DFT results

Within GFN1-xTB (tight binding), ZrMoS4 (P-6m2) (+1.5% uniaxial strain along [11-20]) is found to have an atomic volume of 20 Å3/atom. trigonal Ti₅SiC₆ (#157) (in the Sn₅SiC₆ lattice) was studied in HSE06, where its calculated direct band gap equals 1.960 eV. Within PBEsol, tetragonal CsGeBrCl₂ (#123) is found to have an atomic volume of 30 Å3/atom. Within Stillinger-Weber (force field), an isolated sheet of ordered WS₁.₅Se₀.₅ (uniaxial ε = +0.5% along the shortest lattice translation) is found to have a strain energy Es of 0.259 meV per atom and a uniaxial membrane stress (negative in compression) of 0.588 N/m. monoclinic iron arsenic sulfide (FeAsS) (#14) (biaxially strained by -3% in the (100) plane) was studied in optB88-vdW, where its calculated band gap equals 0.8 eV. When unstrained FeAsS (P21/c) is measured, the band gap is 0.78 eV. GdGa2AlO6 (Cm) (at 3 GPa) was studied in PBE, where its total magnetic moment per atom equals 0.7 Bohr magnetons per atom. trigonal germanium carbide (GeC) (#156) (biaxially strained by -4.5% in the (0001) plane) was studied in PBEsol+D3(BJ), where its calculated band gap equals 1.6 eV. trigonal ordered Cd₀.₅Zn₀.₅Te (#156) (biaxially strained by +2% in the (0001) plane) was studied in PBE, where its directionally averaged hole effective mass (harmonic mean) equals 0.171 mₑ, its strain energy Es equals 5.272 meV per atom and its mean biaxial stress (tension positive) equals 1.339 GPa. alpha-germanium telluride (biaxially strained by -1% in the (0001) plane) was studied in PBEsol, where its strain energy Es equals 1.862 meV per atom and its mean biaxial stress (tension positive) equals -1.057 GPa. hexagonal Ba₂MgS₃ (#174) was studied in SevenNet-0 (machine-learned potential) (remark: without LO-TO splitting), where its maximum zone-center phonon frequency (no LO-TO splitting) equals 346 cm⁻¹. ZrTa3Si4 (Pm) was studied in PBEsol, where its calculated band gap equals 0.0 eV. Within PBEsol, tetragonal SnZnPF (#123) is found to have a compression modulus of 70 GPa. Within WC, tetragonal Co₂PtPd₂Si₅ (#99) is found to have a D(E) averaged from about 0.2 eV below to about 0.2 eV above EF of 0.500 states/eV per atom. Within PBE, AuCuCl2 (P3m1) (remark: doubtful: the gap is so narrow that the bands may be inverted) is found to have a directionally averaged hole effective mass (harmonic mean) of 0.727 mₑ. trigonal ordered CuIn₀.₅Al₀.₅O₂ (#164) was studied in r2SCAN+D3(BJ), where its C33 equals 479.3 GPa, its C44 equals 26.17 GPa, its Poisson's ratio (Voigt–Reuss–Hill average) equals 0.353, its polycrystalline longitudinal sound velocity equals 6.234 km s⁻¹, its transverse wave speed cT in a polycrystalline solid equals 2.970 km s⁻¹ and its θD from the mean sound velocity equals 439.1 K. Within PBE0@PBE, cubic zirconium(IV) nitride (Zr₃N₄) (#220) is found to have a calculated direct band gap of 3.560 eV. In experiments on Zr3N4 (cubic (c-Zr3N4), I-43d), the band gap is 1.6 eV. Within rev-vdW-DF2, monoclinic Mo₂Ti₂CN (#6) (remark: doubtful: it includes the strain energy of another functional's geometry) is found to have a formation enthalpy of -0.8 eV per atom. orthorhombic Cd₂SnMgO₄ (#25) was studied in MACE-MPA-0+D3(BJ) (machine-learned potential), where its formation enthalpy equals -1.6 eV per atom. orthorhombic cadmium chloride (CdCl₂) (#58) (in the CaCl₂ lattice) was studied in PBEsol, where its lowest ω_opt(Γ) (< 0 if imaginary) equals 39.86 cm⁻¹, its mean high-frequency relative permittivity equals 3.822 and its zero-frequency electronic refractive index (directional average) equals 1.955. Measurements on unstrained CdCl2 (R-3m) find a refractive index of 1.714 (at 589 nm, least principal value). tetragonal tantalum arsenide (TaAs) (#109) was studied in PBEsol (remark: without LO-TO splitting), where its maximum zone-center phonon frequency (no LO-TO splitting) equals 259 cm⁻¹. In the lab, TaAs (I41md) shows a highest zone-centre phonon of 261 cm⁻¹ (at room temperature, by polarised Raman scattering, on a single crystal). An isolated sheet of ordered Ge₀.₅Sn₀.₅S₂ (in the GeSnSe₄ lattice) was studied in PET-OMAD-S (machine-learned potential), where its lowest ω_opt(Γ) (< 0 if imaginary) equals 83.19 cm⁻¹. Within HSE06, trigonal lithium thiogallate (LiGaS₂) (#164) (biaxially strained by +1.5% in the (0001) plane) is found to have a calculated band gap of 2.4 eV. Measurements on unstrained LiGaS2 (Pna21) find a band gap of 3.93 eV (300 K, optical absorption). Within PBE+D3(BJ), trigonal ordered AlSe₀.₇₅S₀.₂₅ (#156) (biaxially strained by -1.5% in the (0001) plane) is found to have an atomic volume of 23 Å3/atom. monoclinic InGa₃Al₂Sb₆ (#8) (uniaxial [010] strain of -1.6%) was studied in HSE06@PBE, where its calculated direct band gap equals 0.815 eV. tetragonal Co₁₅Al₄ (#123) was studied in MEAM (force field) (remark: without LO-TO splitting), where its maximum zone-center phonon frequency (no LO-TO splitting) equals 408 cm⁻¹. Within PBEsol, tetragonal Pb₂HfRuO₆ (#87) (biaxially strained by +1.2% in the (110) plane) is found to have a D(E) averaged from about 0.2 eV below to about 0.2 eV above EF of 0.301 states/eV per atom, a degree of spin polarisation around EF of -88.00 %, a maximum atom-resolved spin moment of 1.354 μB, a strain energy Es of 4.163 meV per atom and a mean biaxial stress (tension positive) of 4.512 GPa. tetragonal PdPb₂ (#140) was studied in optB86b-vdW, where its D(E) averaged from about 0.2 eV below to about 0.2 eV above EF equals 0.490 states/eV per atom. tetragonal NdMn₉Si₂ (#141) was studied in PBE, where its formation enthalpy equals -0.1 eV per atom. trigonal ordered W₀.₅Mo₀.₅SSe (#156) (biaxially strained by +2% in the (0001) plane) was studied in LDA, where its calculated band gap equals 0.5 eV. As measured, W0.5Mo0.5SSe (alloy, P63/mmc) has an optical gap of 1.74 eV (nanostructure, UV-Vis absorbance). tetragonal yttrium oxytelluride (Y₂O₂Te) (#139) ((001)-plane biaxial strain: +2%, cell clamped out of plane) was studied in HSE06@PBE, where its calculated band gap equals 1.7 eV. CrCoCl6 (R3) was studied in rev-vdW-DF2, where its formation enthalpy equals -1.0 eV per atom. Sc2H3P3O9 (P63/m) (-0.75% biaxial strain in the (0001) plane) was studied in PBE, where its strain along the (0001) plane normal equals 0.161 %.